crystal & space group & case & method & remark & result & lab value \\
\hline
rhombohedral Pt$_5$Pd$_3$ & No. 166 & neutral point defect $\mathrm{V_{Pd}}$, 32-site supercell & DFT-HSE06 & - & average DOS within approximately ±0.4 eV of the Fermi level 1.135 states/eV per atom & - \\
trigonal Zr$_3$W$_3$Al$_2$C$_4$ & No. 164 & - & vdW-DF3-opt1 & - & average DOS within approximately ±0.4 eV of the Fermi level 0.385 states/eV per atom & - \\
Cr5B2P & Fmmm & - & DFT-HSE06 & - & average DOS within approximately ±0.4 eV of the Fermi level 0.586 states/eV per atom & - \\
Pd6AuSn & P-6m2 & - & DFT (LDA) & - & average DOS within approximately ±0.4 eV of the Fermi level 0.990 states/eV per atom & - \\
tetragonal Mn$_2$Ga$_5$ & No. 127 & - & DFT-HSE06 & - & average DOS within approximately ±0.4 eV of the Fermi level 0.348 states/eV per atom; degree of spin polarisation around E$_F$ -12.91 %; largest on-site spin moment 3.743 μ_B & ordered moment 1.777 μB (for Mn, neutron diffraction) \\
rhombohedral Ti$_3$N & No. 167 & - & DFT-PBEsol & - & average DOS within approximately ±0.4 eV of the Fermi level 0.800 states/eV per atom & - \\
tetragonal VPt$_{14}$Zn & No. 123 & - & DFT-PBEsol & - & average DOS within approximately ±0.4 eV of the Fermi level 1.093 states/eV per atom & - \\
TiBi4 & C2/c & Hf substituting for Ti, 1 in 6 & BLYP & - & average DOS within approximately ±0.4 eV of the Fermi level 0.682 states/eV per atom & - \\
B2 TiRu & No. 221 & - & rev-vdW-DF2 & - & average DOS within approximately ±0.4 eV of the Fermi level 0.307 states/eV per atom & - \\
tetragonal Hf$_8$FeCoZn$_2$ & No. 139 & - & DFT-r2SCAN & - & average DOS within approximately ±0.4 eV of the Fermi level 0.680 states/eV per atom; degree of spin polarisation around E$_F$ -11.70 %; Hill shear modulus 63.56 GPa; isotropic Young's modulus in the Voigt–Reuss–Hill (VRH) scheme 162.8 GPa; largest on-site spin moment 1.312 μ_B; Poisson's ratio ν$_H$ in the Hill approximation 0.281 & - \\
Zr4Co3Rh3Ni6 & Fmmm & - & DFT-r2SCAN & - & average DOS within approximately ±0.4 eV of the Fermi level 0.511 states/eV per atom; degree of spin polarisation around E$_F$ -53.71 %; largest on-site spin moment 1.458 μ_B & - \\
cubic Cu$_7$Al & No. 225 & point defect $\mathrm{Ga_{Al}}$, 1 out of 4 & DFT-r2SCAN & - & average DOS within approximately ±0.4 eV of the Fermi level 0.276 states/eV per atom & - \\
trigonal HfMoN & No. 156 & neutral point defect $\mathrm{V_{Mo}}$, 27-site supercell & DFT-PBEsol & - & average DOS within approximately ±0.4 eV of the Fermi level 0.368 states/eV per atom & - \\
orthorhombic CrNiP & No. 62 & - & DFT-HSE06 & not the ground state & average DOS within approximately ±0.4 eV of the Fermi level 0.122 states/eV per atom; degree of spin polarisation around E$_F$ 53.42 %; largest on-site spin moment 3.035 μ_B & - \\
tetragonal BaIrGe & No. 129 & - & r2SCAN+SOC & - & average DOS within approximately ±0.4 eV of the Fermi level 0.548 states/eV per atom & - \\
hexagonal IrRh$_3$Cu$_3$ & No. 176 & neutral point defect $\mathrm{V_{Cu}}$, 28-site supercell & DFT-PBEsol & - & average DOS within approximately ±0.4 eV of the Fermi level 1.067 states/eV per atom & - \\